Calculated properties

| compound | symmetry | case | functional | remark | result | expt. |
|---|---|---|---|---|---|---|
| LaAlH6 | R-3m, #166 | -0.5% biaxial strain in the (0001) plane | rSCAN | - | strain energy 0.563 meV per atom; average in-plane normal stress (+ tensile, − compressive) -0.870 GPa | - |
| cubic perovskite CsPbF3 | - | - | PBE | - | electron band mass 0.44 m_0 | - |
| AlCdInO4 | R3m, #160 | at 7.5 GPa | r2SCAN | - | direction-averaged hole mass m_h (harmonic mean) 2.489 m_0 | - |
| antiperovskite Sc3SnC | - | - | r2SCAN | - | electronic density of states near the Fermi level (within about 0.2 eV) 0.480 states/eV per atom | - |
| Sr2BiAsO6 | I4/m, #87 | - | PET-OMat-S+D3(BJ) (machine-learned potential) | - | mean atomic volume 13.8 Å3/atom | - |
| Ni4SiGe3 | Pmn21, #31 | +2% uniaxial strain along [001] | LDA | - | calculated band-gap energy 0.00 eV | - |
| Hf2TiNbN4 | Cmmm, #65 | - | SevenNet-0 (machine-learned potential) | - | compression modulus 289 GPa | - |
| LaAgOS | P3m1, #156 | -0.8% biaxial strain in the (0001) plane | RPBE | - | calculated band-gap energy 0.27 eV | - |
| In3SbBi2 | Pmm2, #25 | -1% biaxial strain in the (001) plane | PBE+D3 | - | average in-plane normal stress (+ tensile, − compressive) -0.555 GPa | - |
| NaCuSe | P4/nmm, #129 | +2% uniaxial strain along [110] | LDA | - | lowest optical phonon frequency at Γ (imaginary shown as negative) 42.41 1/cm | - |
| RbF | Fm-3m, #225 | - | MACE-MPA-0+D3(BJ) (machine-learned potential) | - | mean atomic volume 22.4 Å3/atom | volume = 22.43 Å³/atom (diffraction) |
| Sc2BiAlO6 | R3, #146 | - | PBE | - | calculated band-gap energy 2.86 eV | - |
| chalcopyrite BeSnAs2 | I-42d | +1% uniaxial strain along [110], other dimensions held | PBEsol | without LO-TO splitting | highest-frequency Γ mode without LO–TO splitting 523 1/cm | - |
| GeSi9 | R3m, #160 | +3% biaxial strain in the (0001) plane, other dimensions held | LDA | - | electron band mass 0.28 m_0 | - |
| Ta5VN6 | P-6, #174 | +1% uniaxial strain along [1-100], other dimensions held | r2SCAN | - | average distance from each atom to its closest neighbor 2.075 Å; shortest center-to-vertex distance in the N coordination polyhedron 2.035 Å; maximum first-shell N–neighbour separation r_max 2.171 Å | - |
| alpha-PbO | - | - | r²SCAN+D3(BJ) | doubtful | direction-averaged hole mass m_h (harmonic mean) 2.425 m_0 | - |